First-principles data

rVV10 gives CBiO3 (R-3m) a mean atomic volume of 13.9 Å³ per atom. Measurements on CrPt3 (Pm-3m) find a volume of 14.52 Å³/atom (diffraction). PET-OMat-S (machine-learned potential) gives L12 CrPt3 (Pm-3m) a mean atomic volume of 14.9 Å³ per atom.